Simulation summary

[DFT (r2SCAN)] LiF (Fm-3m): mean high-frequency relative permittivity = 1.993, orientationally averaged refractive index in the long-wavelength limit = 1.412, n_e − n_o = 0.000; vs experiment: electronic permittivity = 1.9 (table mostly at 300 K), refractive index = 1.39 (visible spectrum)
[DFT (r2SCAN)] NaLiH4N2 (Fdd2, no. 43): mean high-frequency relative permittivity = 2.546, orientationally averaged refractive index in the long-wavelength limit = 1.596
[DFT-PBE] Al4PAs2Sb (R3m, no. 160) (remark: doubtful): mean high-frequency relative permittivity = 9.989, orientationally averaged refractive index in the long-wavelength limit = 3.160
[DFT-PBE] YF3 (yttrium fluoride) (Pm-3m, no. 221): mean high-frequency relative permittivity = 1.966, orientationally averaged refractive index in the long-wavelength limit = 1.402, n_e − n_o = 0.000; vs experiment: YF3 (Pnma): electronic permittivity = 2.397 (along b, 295 K, polarized infrared reflectance), refractive index = 1.46 (at 2500 nm)
[DFT (r2SCAN)] B1 lithium chloride: mean high-frequency relative permittivity = 2.830, orientationally averaged refractive index in the long-wavelength limit = 1.682, n_e − n_o = 0.000; vs experiment: electronic permittivity = 2.79 (low temperature), refractive index = 1.662 (NaCl type, at 589 nm, 291 K)
[DFT-PBE] NaLi3H4 (Pm-3m, no. 221): mean high-frequency relative permittivity = 3.803
[AM05] Y2Sc2InN5 (R-3m, no. 166) (remark: doubtful): mean high-frequency relative permittivity = 10.47, orientationally averaged refractive index in the long-wavelength limit = 3.235
[DFT-PBE] half-Heusler TiCoSb (F-43m) (remark: doubtful): mean high-frequency relative permittivity = 20.39, orientationally averaged refractive index in the long-wavelength limit = 4.516